DFT results

We ran DFT-PBEsol on Nb2Ta2VAl (space group C2/m) and found that its volume is 17 Å³ per atom.
When MoNb2HfC4 (space group C2/m, No. 12) is calculated with MACE-MPA-0 (machine-learned potential), the volume is 11 Å³ per atom.
When AlAuV4C2 (space group P-6m2, No. 187) is calculated with DFT-r2SCAN, the volume is 12 Å³ per atom.
We ran DFT-HSE06 on K2HOBr (space group P21/m, No. 11) and found that its volume is 24 Å³ per atom.
We ran SevenNet-0 (machine-learned potential) on Al6Co2Pt2RhRu (space group I4mm, No. 107) and found that its volume is 13 Å³ per atom.
We ran DFT-r2SCAN on Ir2Hf2Ca (space group I4/mmm, No. 139) and found that its volume is 22 Å³ per atom.
When ordered Cs0.6Rb0.4I (space group C2/m, No. 12) is calculated with DFT-r2SCAN, the volume is 56 Å³ per atom.
We ran DFT-HSE06 on PbSn2NbTi2Zr3 (space group Amm2, No. 38) and found that its volume is 21 Å³ per atom.
We ran OFR2 on Cu4CdBaO6 (space group C2/m, No. 12) and found that its volume is 13 Å³ per atom.
We ran PET-OMat-S (machine-learned potential) on BiAuTe (space group P213, No. 198) and found that its volume is 29 Å³ per atom.
We ran DFT-r2SCAN on Cu3Ca3As2Sb (space group P-62m, No. 189) and found that its volume is 20 Å³ per atom.
We ran DFT-PBEsol on Bi3SnIn4Au4 (space group Pm, No. 6) and found that its volume is 25 Å³ per atom.
When PtNiCo2B4 (space group Cm, No. 8) is calculated with DFT-PBEsol, the volume is 8 Å³ per atom.
We ran DFT-r2SCAN on Sn6Mn6Hf (space group P6/mmm, No. 191) (remark: doubtful) and found that its volume is 19 Å³ per atom.
We ran DFT-PBEsol on Ni6Ir2Mn (space group P-1, No. 2) (remark: not the ground state) and found that its volume is 11 Å³ per atom.
We ran DFT-PBEsol on NbY4N5 (space group I4, No. 79) and found that its volume is 13 Å³ per atom.
We ran DFT-PBEsol on Sc6IrTe2 (space group P-62m) and found that its volume is 21 Å³ per atom.
When MoZrTi2SeS7 (space group Cm, No. 8) is calculated with r2SCAN+rVV10, the volume is 20 Å³ per atom.
When InGe3 (space group I4/mmm, No. 139) is calculated with DFT-PBEsol, the volume is 20 Å³ per atom.
We ran MACE-MPA-0 (machine-learned potential) on scheelite-type BaWO4 (space group I41/a) and found that its volume is 18 Å³ per atom.
When CrLa2O6 (space group C2/c, No. 15) is calculated with DFT-HSE06, the volume is 14 Å³ per atom. Experiment gives CrLa2O6 (C2/c) a volume of 14.26 Å³/atom (diffraction).
We ran r2SCAN+D3(BJ)-ATM on LaZn4Ga2 (space group P2/m) and found that its volume is 18 Å³ per atom.
When KGaH2 (space group Cmcm) is calculated with DFT-PBEsol, the volume is 18 Å³ per atom.
When Ba4Pt8AsP3 (space group C222) is calculated with DFT-PBEsol, the volume is 26 Å³ per atom.